r2SCAN+D3(BJ)-ATM gives ScInSiGeO7 in P1 (-2.4% biaxial strain in the (001) plane) a calculated E_g of 4.1 eV.
vdW-DF2 gives HgZnS2 in P63mc (remark: doubtful: the gap is so narrow that the bands may be crossed or inverted) a calculated E_g of 0.1 eV.
PBEsol gives half-Heusler MnPtSn in No. 216 (biaxially strained by +2% in the (111) plane, cell otherwise fixed) a calculated E_g of 0.0 eV.
PBEsol predicts that SiGe7 in Amm2 (+2% uniaxial strain along [010]) has a calculated E_g of 0.0 eV.
HSE06@PBE predicts that Ga2AlPAs2 in Cm (+1% biaxial strain in the (001) plane) has a calculated E_g of 2.0 eV.
PBE gives trigonal Pt2Al3 in No. 164 (-2.4% (0001) biaxial strain) a calculated E_g of 0.0 eV.
In experiments on Zn3WN4 (Pmn21), the band gap is 4.0 eV (powder, diffuse reflectance). PBE predicts that monoclinic Zn3WN4 in No. 4 has a calculated E_g of 0.7 eV.
LDA gives B2 PdAl in No. 221 a calculated E_g of 0.0 eV.
HSE06@PBE gives a sheet of AlBSb2 a calculated E_g of 1.3 eV.
PBE gives hexagonal Pt4GeSi in No. 187 (in the Co4GeSi lattice) a calculated E_g of 0.0 eV.
LAK gives Ag2In in P63/mmc a calculated E_g of 0.0 eV.
B3LYP predicts that InAlAsBi in R3m (on the lattice of InAlAsSb) has a calculated E_g of 0.4 eV.
GW (G₀W₀@PBE) predicts that monoclinic Y2GeSiO7 in No. 8 has a calculated E_g of 6.6 eV.
LDA gives MgZn5Bi4 in P-42m a calculated E_g of 0.0 eV.
As measured, GeS (Pnma) has a band gap of 1.65 eV (orthorhombic, direct). HSE06 predicts that orthorhombic GeS in No. 62 has a calculated E_g of 2.0 eV.
In experiments on Rh (Fm-3m) at ambient pressure, the band gap is 0 eV (a metal, no gap). PBEsol gives hcp Rh in No. 194 (4.5 GPa) a calculated E_g of 0.0 eV.